Simulation summary

With HSE, we obtain for the neutral point defect Va_{Ba} (9-fold site) in Ba3Mg2Cu2Sb4 in P-3m1 (periodic cell with 44 atoms) (remark: doubtful: the k-mesh, or the interpolation on it, may be too coarse) a calculated widest DOS gap near the Fermi level E_F of 0.568 eV. Calculations on the point defect Li_{Ge} in GeS2 in I-42d (1 of 10 replaced) with GGA-PBEsol yield a calculated widest DOS gap near the Fermi level E_F of 1.654 eV and a calculated energy gap between occupied and unoccupied states of 0.000 eV. Experimentally, undoped GeS2 (amorphous) has an optical gap of 3.07 eV. Calculations on Cs2CaCl2I2 in I4/mmm with DD-r2SCANH yield a calculated widest DOS gap near the Fermi level E_F of 7.016 eV and a calculated energy gap between occupied and unoccupied states of 7.016 eV. With PBEsol+U, we obtain for Mn substituting for Si in thortveitite (Sc2Si2O7) in C2/m (1 in 6) a calculated widest DOS gap near the Fermi level E_F of 1.271 eV and a calculated energy gap between occupied and unoccupied states of 1.271 eV. Calculations on S substituting for Te (site 1 of 3) in HgZn3Te4 in Pmn21 (1 in 16) with evGW@r2SCAN yield a calculated widest DOS gap near the Fermi level E_F of 1.683 eV and a calculated energy gap between occupied and unoccupied states of 1.683 eV. With r2SCAN+D3(BJ), we obtain for Hf substituting for Zr (site 2 of 4) in Zr4S7Se in P3m1 (1 in 12) a calculated widest DOS gap near the Fermi level E_F of 0.814 eV and a calculated energy gap between occupied and unoccupied states of 0.814 eV. With B3LYP, we obtain for WCl2Br2 in Immm (remark: doubtful) a calculated widest DOS gap near the Fermi level E_F of 1.341 eV. Calculations on the point defect Te_{S} in CsYbS2 in R-3m (1 of 14 replaced) with HSE (remark: 4f levels left out) yield a calculated widest DOS gap near the Fermi level E_F of 2.850 eV and a calculated energy gap between occupied and unoccupied states of 2.850 eV. Calculations on the point defect Cu_{Zn} (site 5 of 6) in Zn6STe5 in Pm (1 of 12 replaced) with vdW-DF-cx yield a calculated widest DOS gap near the Fermi level E_F of 0.566 eV and a calculated energy gap between occupied and unoccupied states of 0.000 eV. Calculations on the point defect Te_{S} in tavorite-type LiFeSO4F (1 of 4 replaced) with r2SCAN+rVV10 (remark: doubtful: the moment doesn't fit the electron count, so bands are partly filled on this k-mesh) yield a calculated widest DOS gap near the Fermi level E_F of 1.288 eV and a calculated energy gap between occupied and unoccupied states of 0.000 eV. Calculations on the point defect Si_{In} in h-YInO3 (1 of 6 replaced) with GGA-PBEsol (remark: doubtful: the cell isn't fully relaxed) yield a calculated widest DOS gap near the Fermi level E_F of 2.188 eV and a calculated energy gap between occupied and unoccupied states of 0.000 eV. Measurements on undoped YInO3 (P63cm) find a band gap of 3.8 eV (powder, diffuse reflectance edge). With HSE, we obtain for F substituting for O in Na2TlPO4 in I-42m (1 in 16) a calculated widest DOS gap near the Fermi level E_F of 4.038 eV and a calculated energy gap between occupied and unoccupied states of 0.000 eV. With HISS, we obtain for Sb substituting for S (5-fold site) in CsPS3 in Immm (1 in 18) a calculated widest DOS gap near the Fermi level E_F of 1.315 eV, a calculated energy gap between occupied and unoccupied states of 1.315 eV, a total magnetization of the cell of 1 μ_B and a largest local spin magnetic moment μ_spin of 0.300 μ_B. Calculations on the point defect Sr_{Ba} in BaPbSn2O6 in Pmm2 (1 of 4 replaced) with r2SCAN+rVV10 yield a calculated widest DOS gap near the Fermi level E_F of 2.098 eV and a calculated energy gap between occupied and unoccupied states of 2.098 eV. With MS-B86bl, we obtain for the point defect Au_{Si} in 2H-SiC in P63mc (doped with 2.78% gold) (remark: doubtful: the moment doesn't fit the electron count, so bands are partly filled on this k-mesh) a calculated widest DOS gap near the Fermi level E_F of 1.402 eV and a calculated energy gap between occupied and unoccupied states of 0.000 eV. Measurements on undoped SiC (2H, P63mc) find a band gap of 3.3 eV. Calculations on the neutral point defect Va_{Al} in BaAl2O4 in Ama2 (periodic cell with 42 atoms) with HSE yield a calculated widest DOS gap near the Fermi level E_F of 2.930 eV, a calculated energy gap between occupied and unoccupied states of 1.499 eV, a total magnetization of the cell of 3 μ_B and a largest local spin magnetic moment μ_spin of 0.707 μ_B. In experiments on BaAl2O4 (P63), the optical gap is 6.5 eV (roughly, at 10 K, by ultraviolet excitation spectroscopy, on a powder). With r2SCAN0, we obtain for Cd3InAlO6 in R3m a calculated widest DOS gap near the Fermi level E_F of 2.444 eV and a calculated energy gap between occupied and unoccupied states of 2.444 eV. Calculations on the neutral point defect C_{Cl} (site 1 of 3) in Sr6CSeCl6 in P4/mmm (periodic cell with 28 atoms) with PBE0 yield a calculated widest DOS gap near the Fermi level E_F of 0.389 eV, a calculated energy gap between occupied and unoccupied states of 0.000 eV, a total magnetization of the cell of 3 μ_B and a largest local spin magnetic moment μ_spin of 0.743 μ_B. With LDA, we obtain for the neutral point defect Va_{S} (next to 4 Cd) in MgCd4S2Se3 in Cm (periodic cell with 30 atoms) a calculated widest DOS gap near the Fermi level E_F of 0.991 eV and a calculated energy gap between occupied and unoccupied states of 0.991 eV. With HSE, we obtain for the point defect W_{Pt} (site 3 of 3) in PtS in P42/m (1 of 16 replaced) a calculated widest DOS gap near the Fermi level E_F of 0.342 eV, a calculated energy gap between occupied and unoccupied states of 0.307 eV, a total magnetization of the cell of 4 μ_B and a largest local spin magnetic moment μ_spin of 2.525 μ_B. In the lab, undoped PtS (P42/mmc) shows an optical gap of 1.4 eV (at an unstated temperature, by diffuse reflectance). With HSE, we obtain for the point defect Te_{Cl} (next to 6 Cs) in Cs3Ag2Cl3Br2 in Fmmm (1 of 9 replaced) (remark: doubtful: the run may have ended in a false, metastable or unconverged electronic or spin state) a calculated widest DOS gap near the Fermi level E_F of 1.976 eV and a calculated energy gap between occupied and unoccupied states of 0.000 eV. With HSE, we obtain for the neutral point defect La_{Na} (site 2 of 2) in Na2LaBiTe4 in P2/m (periodic cell with 32 atoms) a calculated widest DOS gap near the Fermi level E_F of 1.825 eV. Calculations on the point defect O_{N} (site 1 of 3) in Mg2TiSiN4 in Pmn21 (1 of 16 replaced) with DD-RSH-CAM (remark: doubtful) yield a calculated widest DOS gap near the Fermi level E_F of 3.324 eV. With r2SCAN+D3(BJ)+SOC, we obtain for OsGa2 in Fddd a calculated widest DOS gap near the Fermi level E_F of 0.846 eV and a calculated energy gap between occupied and unoccupied states of 0.846 eV. With HSE, we obtain for ZnGa2SnO6 in P-3m1 a calculated widest DOS gap near the Fermi level E_F of 1.162 eV and a calculated energy gap between occupied and unoccupied states of 1.162 eV. With LC-ωPBE, we obtain for the point defect W_{Si} in Cu2ZnSiS4 in Pmn21 (1 of 4 replaced) a calculated widest DOS gap near the Fermi level E_F of 6.603 eV, a calculated energy gap between occupied and unoccupied states of 6.603 eV, a total magnetization of the cell of 2 μ_B and a largest local spin magnetic moment μ_spin of 1.246 μ_B. In experiments on undoped Cu2ZnSiS4 (orthorhombic, wurtzite-derived, Pmn21), the band gap is 3.04 eV. Calculations on Cl substituting for O (site 1 of 2) in LiBC2O4F2 in Cmcm (1 in 16) with DD-PBE0 (remark: doubtful) yield a calculated widest DOS gap near the Fermi level E_F of 5.410 eV. Calculations on ordered InP0.25As0.75 in P2221 with HISS yield a calculated widest DOS gap near the Fermi level E_F of 1.059 eV and a calculated energy gap between occupied and unoccupied states of 1.059 eV. With HSE12s, we obtain for Hf3GeO8 in I-42m a calculated widest DOS gap near the Fermi level E_F of 6.709 eV and a calculated energy gap between occupied and unoccupied states of 6.709 eV. Calculations on GaAl5As6 in P-4m2 with HSE yield a calculated widest DOS gap near the Fermi level E_F of 2.066 eV and a calculated energy gap between occupied and unoccupied states of 2.066 eV. With HISS, we obtain for ordered Cs2S0.5Se0.5 in R-3m a calculated widest DOS gap near the Fermi level E_F of 3.049 eV and a calculated energy gap between occupied and unoccupied states of 3.049 eV. Calculations on CsCaHF2 in P4/mmm with DSH yield a calculated widest DOS gap near the Fermi level E_F of 7.559 eV and a calculated energy gap between occupied and unoccupied states of 7.559 eV.